With TPSS, we obtain for TaInS$_2$ [P6$_3$/mmc, No. 194] a N(E) within ~0.2 eV of E$_F$ of 0.373 states/eV per atom. With SevenNet-l3i5+D3(BJ) (machine-learned potential), we obtain for LuScF$_6$ [P$\bar{3}$m1, No. 164] an average volume per atom of 12.9 Å^3/atom. With r2SCAN, we obtain for ordered Si$_{0.5}$Ge$_{0.25}$Sn$_{0.25}$ [P3m1, No. 156] (-1.5% biaxial strain in the (0001) plane) (remark: without LO-TO splitting) a maximum zone-center phonon frequency (no LO-TO splitting) of 396 cm-1. With r2SCAN, we obtain for Si2CGe [I-42d] an average volume per atom of 14.9 Å^3/atom. With MACE-MPA-0 (machine-learned potential), we obtain for Ba$_2$HgAl$_2$O$_6$ [R$\bar{3}$m, No. 166] an average volume per atom of 17.5 Å^3/atom. As measured, HfN (Fm-3m) has a volume of 11.53 Å³/atom (diffraction). Calculations on HfN [P6$_3$/mmc, No. 194] with PBEsol yield an average volume per atom of 11.3 Å^3/atom. Calculations on SrTi$_2$GeO$_6$ [P4/mmm, No. 123] (at 2 GPa) with B3LYP yield a calculated direct band gap of 3.919 eV. With PBEsol, we obtain for Pt$_3$Au [Pm$\bar{3}$m, No. 221] (remark: without LO-TO splitting) a maximum zone-center phonon frequency (no LO-TO splitting) of 188 cm-1. With PBE+U, we obtain for Li10CoSn3O12 [C2] a maximum spin magnetic moment on a single atom of 2.710 Bohr magnetons. Calculations on Ti$_2$NbN$_3$ [Immm, No. 71] (-1% biaxial strain in the (100) plane) with PBE yield a N(E) within ~0.2 eV of E$_F$ of 0.420 states/eV per atom, an elastic strain energy of 3.809 meV atom⁻¹ and an avg. in-plane stress (+ = tension) of -5.845 GPa. Calculations on ordered In$_{0.5}$Ga$_{0.5}$Se$_{0.5}$Te$_{0.5}$ [R3m, No. 160] (-3% biaxial strain in the (0001) plane) with LDA yield a lowest optical-branch frequency at the BZ center (negative for an imaginary mode) of 41.72 cm-1. In the lab, unstrained CoFe (wairauite, Pm-3m) shows a density of 8.2 g/cm³. Calculations on alpha′-CoFe (-2% biaxial strain in the (001) plane) with PBE yield a crystal density of 8.444 g cm⁻³, a mean NN distance of 2.449 Å, a min. Fe–1NN distance of 2.449 Å, a maximum first-shell bond length around iron of 2.449 Å and an out-of-plane strain ε$_⊥$ for the (001) orientation of 2.447 %.